formula & space group & system & method & remark & result & expt. \\
\hline
WMo7 & P2/m & -1.2% biaxial strain in the (100) plane & DFT (LDA) & - & calculated VBM–CBM gap 0.00 eV & - \\
ZrNiGe$_{2}$ & Immm & - & PET-OMat-S (machine-learned potential) & without LO-TO splitting & highest optical phonon frequency at Γ 291 cm-1 & - \\
rock-salt CaS & Fm-3m & at 1 GPa & DFT (r2SCAN) & - & average volume per atom 22.8 Å3/atom & CaS (Fm-3m) at ambient pressure: volume 23.03 Å³/atom (diffraction) \\
SrAuAs & P6$_{3}$/mmc & biaxial ε$_{∥}$ = +3%, (10-10) plane & RPBE & doubtful: the k-mesh, or the interpolation on it, may be too coarse; without LO-TO splitting & highest optical phonon frequency at Γ 128 cm-1 & - \\
Cs2Sn2Cl3Br3 & Cm & - & DFT (LDA) & without LO-TO splitting & highest optical phonon frequency at Γ 212 cm-1 & - \\
PbSn$_{4}$Te$_{5}$ & I4/mmm & - & DFT-PBEsol & - & average volume per atom 31.6 Å3/atom & - \\
FeCo$_{6}$ & R-3m & biaxial ε$_{∥}$ = +0.75%, (0001) plane & DFT-PBEsol & - & net spin moment 1.73 μ_B/atom & - \\
Sn$_{2}$S$_{3}$Se & - & atomically thin sheet, uniaxial strain of +1.5% parallel to the shortest primitive vector & DFT (LDA) & - & energy difference ΔE with respect to the unstrained lattice 1.927 meV/atom; σ$_{2D}$ (uniaxial, tensile positive) 1.047 N/m & - \\
MgCdW$_{2}$O$_{8}$ & P2 & - & TPSS & doubtful: it includes the strain energy of another functional's geometry & formation energy -2.10 eV atom⁻¹ & - \\
KLaTiO4 & P4/nmm & -1% biaxial strain in the (001) plane & CHGNet 0.3.0 (machine-learned potential) & - & average volume per atom 14.5 Å3/atom & unstrained KLaTiO4 (P4/nmm): volume 14.20 Å³/atom (298 K, diffraction) \\
ceria (CeO$_{2}$) & Fm-3m & +4.5% uniaxial strain parallel to [111] & hybrid DFT (HSE06) & - & calculated smallest valence-to-conduction band gap at the same k-point 3.557 eV & unstrained CeO2 (fluorite, Fm-3m): smallest direct gap 3.37 eV (powder, diffuse reflectance) \\
C & - & sheet, +1.2% biaxial strain in its plane & TPSS & - & energy difference ΔE with respect to the unstrained lattice 8.955 meV/atom; mean in-plane 2D stress (positive = tensile) 4.702 N/m & - \\
ScGaAl$_{2}$N$_{4}$ & Cm & -1.5% uniaxial strain parallel to [010] & PET-MAD-S 1.6 (machine-learned potential) & - & energy difference ΔE with respect to the unstrained lattice 2.212 meV/atom; uniaxial stress (+ tensile, − compressive) -4.093 GPa & - \\
TiRu$_{2}$Al & Fm-3m & keeping the TiNi$_{2}$Al lattice & DFT-PBE & - & DOS near E$_{F}$ (about ±0.2 eV) 0.827 states/eV per atom; average v$_{F}$ 3.578 10⁵ m/s & - \\
Ga4Al4N7As & Cm & - & PET-OMat-S (machine-learned potential) & - & average volume per atom 12.4 Å3/atom & - \\
GeHf2N4 & Pm & - & LAK & - & calculated smallest valence-to-conduction band gap at the same k-point 2.262 eV & - \\
Li8CrO6 & P63cm & - & PBE+U & - & formation energy -2.16 eV atom⁻¹ & - \\
NaAgAl$_{2}$S$_{4}$ & C2/m & at p = 1 GPa & PET-OMat-S (machine-learned potential) & - & average volume per atom 17.8 Å3/atom & - \\
Sc$_{2}$O$_{2}$S & P6$_{3}$/mmc & +1.5% uniaxial strain parallel to [1-100] & revPBE & - & calculated VBM–CBM gap 2.09 eV & - \\
Ru$_{3}$Al & Fm-3m & at p = 12 GPa & DFT (LDA) & - & net spin moment 0.00 μ_B/atom & - \\
hcp Ag & P6$_{3}$/mmc & +1.5% biaxial strain parallel to (11-20), zero out-of-plane strain & rVV10 & - & DOS near E$_{F}$ (about ±0.2 eV) 0.295 states/eV per atom; average v$_{F}$ 13.31 10⁵ m/s; energy difference ΔE with respect to the unstrained lattice 5.062 meV/atom; half-trace of the in-plane stress tensor (compression negative) 2.842 GPa & - \\
ScGaO$_{3}$ & R-3 & keeping the InGaO$_{3}$ lattice & DFT-PBE & - & mean distance to the closest neighbouring atom 2.028 Å; average Sc-site bond length (6 nearest neighbors) 2.176 Å & - \\
Ga2BSbAs2 & P3m1 & - & PET-OMAD-S (machine-learned potential) & - & average volume per atom 21.0 Å3/atom & - \\
fluorite MgF$_{2}$ & Fm-3m & -3% [110] uniaxial strain, lateral dimensions fixed & PET-OMAD-S (machine-learned potential) & - & energy difference ΔE with respect to the unstrained lattice 4.907 meV/atom; uniaxial stress (+ tensile, − compressive) -5.469 GPa & - \\